DFT results

crystal	symmetry	experimental value	theory	average volume per atom [Å³ per atom]
CuMoTi2	P4/nmm, tetragonal	-	r2SCAN	15.1
In9Ni2K	P6/mmm, hexagonal	volume = 23.64 Å³/atom (293 K, diffraction)	r2SCAN	23.9
Zn2Mo	P63/mmc, hexagonal	-	PBEsol	13.5
In2Ag5O6	P-31m, trigonal	-	r2SCAN	14.2
Mg3BN3 (magnesium boronitride)	P4/mmm, tetragonal	Mg3BN3 (P63/mmc): volume = 12.46 Å³/atom (diffraction)	r2SCAN	10.7
AlW3Ti2	R-3m, rhombohedral	-	r2SCAN	16.8
Be2PH	Cmcm	-	r2SCAN	12.3
SnIn2Te3	I4/mmm, tetragonal	-	r2SCAN+rVV10	30.6